Simulation summary

At the DFT (PBE) level, Ca2Zn3O5 [Immm] (remark: doubtful) shows a directionally averaged hole effective mass (harmonic mean) of 1.362 m0.
According to GW (G0W0@PBE), cubic perovskite YAlO3 [Pm-3m] has a calculated direct gap Eg,dir of 5.324 eV.
At the GW (G0W0@PBEsol) level, CuAlTi2O6 [R3] shows a calculated direct gap Eg,dir of 1.959 eV.
At the PBE+D3 level, ordered Sn0.5Ge0.25Si0.25 [P-4m2] ((001)-plane biaxial strain: +1%, cell clamped out of plane) shows a strain energy of 1.975 meV/atom and a ⟨σ∥⟩ (tension positive) of 1.117 GPa.
At the MACE-MPA-0 (machine-learned potential) level, Fe4Ni [Fmmm] ((001)-plane biaxial strain: -1%) shows an average volume per atom of 11.7 Å³ per atom.
According to rVV10, Ga2B2N3As [Pmm2] has a calculated bandgap of 1.00 eV.
At the optB88-vdW level, gold dioxide (AuO2) [R-3m] shows a ΔHf of 0.13 eV per atom.
At the DFT (PBE) level, hcp Sc [P63/mmc] (remark: without LO-TO splitting) shows a top zone-centre optical mode of 228 1/cm. Measurements on Sc (P63/mmc) find a highest zone-centre phonon of 230.5 cm⁻¹ (inelastic neutron scattering).
At the DFT (PBE) level, Mn2CrCo [Pmm2] shows an average DOS within approximately ±0.2 eV of the Fermi level of 1.241 states/eV per atom and a mean magnitude of the group velocity on the Fermi surface of 2.636 10⁵ m/s.
At the PET-OMat-S (machine-learned potential) level, Zr2FeCu3 [R-3m] shows a B0 of 123 GPa.
At the DFT (PBEsol) level, silver (Ag) (uniaxial [001] strain of -1%) shows an average DOS within approximately ±0.2 eV of the Fermi level of 0.263 states/eV per atom, a mean magnitude of the group velocity on the Fermi surface of 14.22 10⁵ m/s, a strain energy of -0.070 meV/atom and a σ (uniaxial, tension positive) of -0.256 GPa.
According to HSE06@PBE, thortveitite-type indium disilicate ((100)-plane biaxial strain: +2.25%) has a calculated bandgap of 4.17 eV.
At the MACE-MPA-0 (machine-learned potential) level, ordered Ga2.5Al2.5C3As [P3m1] (remark: without LO-TO splitting) shows a top zone-centre optical mode of 707 1/cm.
According to PBEsol+D3(BJ), ordered Mg0.4Zn0.6O [Cm] (+1.5% [010]/[001] shear strain) has a directionally averaged hole effective mass (harmonic mean) of 0.786 m0.
At the PET-OMat-S (machine-learned potential) level, Sn11Si [Cm] shows an average volume per atom of 35.3 Å³ per atom.
At the DFT (r2SCAN) level, Ti3IrSi4 [Pm] (+1% biaxial strain in the (001) plane, other dimensions held) shows an average DOS within approximately ±0.2 eV of the Fermi level of 0.487 states/eV per atom, a strain energy of 3.232 meV/atom and a ⟨σ∥⟩ (tension positive) of 3.884 GPa.